Sn$_2$Ge$_2$SeTe$_3$, 2D sheet, both in-plane lattice constants changed by +0.8% by DFT-LDA => theoretical band gap 0.35 eV
bcc Na by DFT-LDA => theoretical band gap 0.00 eV [expt.: band gap = 0 eV (bcc, a metal, no gap)]
Sr3PbF8 (space group Cmmm) by HSE06@PBE => theoretical band gap 6.55 eV
orthorhombic YBa$_2$Cu$_3$O$_7$, +2% axial strain in the [100] direction by optB88-vdW => theoretical band gap 0.00 eV
monoclinic InSe, external pressure of 0.5 GPa by HSE (remark: doubtful: this method may have relaxed the cell to another structure than the given one) => theoretical band gap 0.00 eV [expt.: InSe (R3m) at ambient pressure: band gap = 1.35 eV (at an unstated temperature, from exciton peaks in transmission)]
RhCu$_3$Al$_8$ (space group No. 5) by DFT-LDA => theoretical band gap 0.00 eV
LuSbBi (space group No. 5) by GGA-PBEsol => theoretical band gap 0.00 eV
Li$_2$BiNbSe$_6$ (space group No. 83), external pressure of 0.5 GPa by DFT-LDA => theoretical band gap 0.00 eV
Sn4Ge4Te9S3 (space group P1), -4.5% uniaxial strain along [100], other dimensions held by HSE06@PBE (remark: doubtful: the k-points may have missed a band edge, or a crossing of bands) => theoretical band gap 0.71 eV
BaHf2O6Sr (space group Amm2), +2% equibiaxial strain in (001) by HSE06@PBE => theoretical band gap 5.25 eV
Hf$_4$Co$_7$Ge$_6$ (space group No. 229), +0.75% biaxial strain parallel to (110) by GGA-PBE => theoretical band gap 0.00 eV
GaAs (space group No. 216), using the GaP cell parameters by B3PW91 => theoretical band gap 2.25 eV [expt.: unstrained GaAs (sphalerite, F-43m): band gap = 1.43 eV (at Γ)]
TiN (space group No. 225), using the InN cell parameters by LAK => theoretical band gap 0.00 eV [expt.: unstrained TiN (rock-salt (B1), Fm-3m): band gap = 0 eV (a metal, no gap)]
2H-ZnS by HSE06@PBE => theoretical band gap 3.21 eV [expt.: band gap = 3.91 eV (2H, 2 K, gap at Gamma)]
Ti5CN4 (space group R-3m) by GGA-PBEsol => theoretical band gap 0.00 eV
ZrGe$_2$N$_4$ (space group No. 160), +1.5% axial strain in the [0001] direction by rSCAN => theoretical band gap 1.19 eV